First-principles data

crystal & space group & case & functional & mean atomic volume [Å3/atom] & expt. \\
\hline
alpha-cristobalite O2Si & P41212 & uniaxially strained by -1.5% along [001] & GGA-PBEsol & 14 & unstrained O2Si (P41212): volume = 14.27 Å³/atom (diffraction) \\
BaCHg2Te & P3m1 & - & LDA & 25 & - \\
ordered Mg0.25Zn0.75O & Pmm2 & - & PET-OMat-S+D3(BJ) (machine-learned potential) & 12 & - \\
ordered Mg0.75Zn0.25O & Pm-3m & - & RPBE & 10 & - \\
C2MoSi & P3m1 & pressure: 12 GPa & PET-MAD-S 1.6 (machine-learned potential) & 11 & - \\
HgS2Sn & P4mm & - & vdW-DF-cx & 24 & - \\
HfO6Sr2Zr & Fm-3m & pressure: 15 GPa & GGA-PBEsol & 13 & - \\
Na3NbS4 & I-43m & - & PET-OMat-S (machine-learned potential) & 23 & - \\
CuNi7 & Fm-3m & - & GGA-PBEsol & 10 & - \\
sphalerite TeZn & - & (111) biaxial strain, ε = -1% & LDA & 26 & unstrained TeZn (F-43m): volume = 28.22 Å³/atom (diffraction) \\
smithsonite (CO3Zn) & - & pressure: 15 GPa & GGA-PBE & 9 & CO3Zn (R-3c) at ambient pressure: volume = 9.39 Å³/atom (diffraction) \\
GaAl3P2As2 & Pm & +2% biaxial strain in the (001) plane & PET-OMat-S (machine-learned potential) & 23 & - \\
N2O2VY2 & P-6m2 & pressure: 2.5 GPa & MACE-MPA-0 (machine-learned potential) & 13 & - \\
MgZrO3 & R3c & - & rigid-ion Morse (force field) & 12 & - \\
NiAs-type CrTe & - & - & LAK & 25 & volume = 21.31 Å³/atom (diffraction) \\
F3Pd4S5 & Imm2 & pressure: 9 GPa & CHGNet 0.3.0 (machine-learned potential) & 16 & - \\